## Rh2AuSn4 (space group R-3m)
DFT (r2SCAN) results
rigidity modulus: 38 GPa
E-modulus: 103 GPa

## TiAl3-type InPd3 (space group I4/mmm)
DFT (r2SCAN) results
net magnetic moment μ: 0.0 μ_B/atom

## La4Pb3 (space group I-43d)
DFT (PBEsol) results
cell volume per atom: 33 Å3/atom
experimental value: volume 33.81 Å³/atom (diffraction)

## HfK2O3 (space group P63/mcm)
r2SCAN+rVV10 results
net magnetic moment μ: 0.0 μ_B/atom

## La3ZnO (space group Cmcm)
r2SCAN+rVV10 results
rigidity modulus: 26 GPa
E-modulus: 69 GPa

## CoFe2Sn (space group F-43m), Ti in dilute solid solution
DFT (r2SCAN) results
Ti solution enthalpy: -1.27 eV
enthalpy of dissolution per Ti atom at saturation: -0.52 eV
V(cell with one Ti solute) − V(pristine cell): -3.6 Å^3

## CuC6N5H4 (space group P-1)
r2SCAN+rVV10 results
mass density: 2.19 g/cm3
energy above the lowest-energy combination of other phases: 272 meV per atom
E_coh: 5.11 eV atom⁻¹

## GeS16Te7 (space group R-3m)
HSE06+D3 results
net magnetic moment μ: 0.0 μ_B/atom

## CoNi3Si8 (space group Pm-3m)
DFT (r2SCAN) results
rigidity modulus: 86 GPa
E-modulus: 221 GPa

## Fe4Li8O11 (space group P1)
DFT (r2SCAN) results
bulk modulus B0: 98 GPa

## Cd7HfSb16 (space group I222)
hybrid DFT (HSE06) results
calculated VBM–CBM gap: 0.0 eV

## AgBi7Ge8Te20 (space group P1)
hybrid DFT (HSE06) results
calculated VBM–CBM gap: 0.0 eV

## NbMn3Pd12 (space group P4/mmm)
DFT (r2SCAN) results
net magnetic moment μ: 0.0 μ_B/atom

## normal spinel nickel aluminate
DFT (r2SCAN) results
mass density: 4.44 g/cm3
energy above the lowest-energy combination of other phases: 70 meV per atom
E_coh: 5.95 eV atom⁻¹
experimental value: density 4.45 g/cm³ (cubic, theoretical density)

## Al2MgN4Si (space group Pc), face: (0 1 0)
a search for surface states (r2SCAN) results
calculated part of the energy gap Eg taken up by surface states: 1.78 eV
calculated energy by which filled surface states extend into the bandgap: 0.56 eV
calculated in-gap extent of unoccupied surface states below the bulk CBM: 1.21 eV

## Ca3PbSe4 (space group Pmmm)
hybrid DFT (HSE06) results
calculated smallest direct band-gap energy Eg,dir: 2.57 eV

## Ba3O6Y2 (space group I4/mmm), (100) slab
DFT (r2SCAN) results
surface energy σ: 0.8 J/m^2

## Zr8C2O (space group C2/m), (001) surface
r2SCAN+rVV10 results
surface energy σ: 1.9 J/m^2

## half-Heusler BiCoHf, (110) slab
DFT (r2SCAN) results
H adsorption energy (r2SCAN): -1.46 eV
*OH adsorption energy ΔE from r2SCAN: -2.261 eV
ΔE(H*) − ΔE(OH*) computed with r2SCAN: 0.80 eV

## MnNi4 (space group I4/m)
DFT (r2SCAN) results
net magnetic moment μ: 1.3 μ_B/atom
experimental value: Ni0.8Mn0.2 (alloy): saturation moment per atom 0.43 μB (96 K, at elevated temperature, not extrapolated to 0 K, magnetization)

## BiSnTi6 (space group Pm-3)
DFT (r2SCAN) results
mass density: 6.89 g/cm3
energy above the lowest-energy combination of other phases: 2 meV per atom
E_coh: 4.47 eV atom⁻¹
density of states at the Fermi level: 0.97 per eV per atom

## Dy2FeAsO7 (space group Imma)
r2SCAN+U results
bulk modulus B0: 203 GPa

## Hg2In2S (space group R-3m), (01-18) slab
r2SCAN+rVV10 results
E_vac − EF: 4.1 eV

## GeHg3Mg8S12 (space group P1), (-132) slab
DFT (r2SCAN) results
surface energy σ: 0.5 J/m^2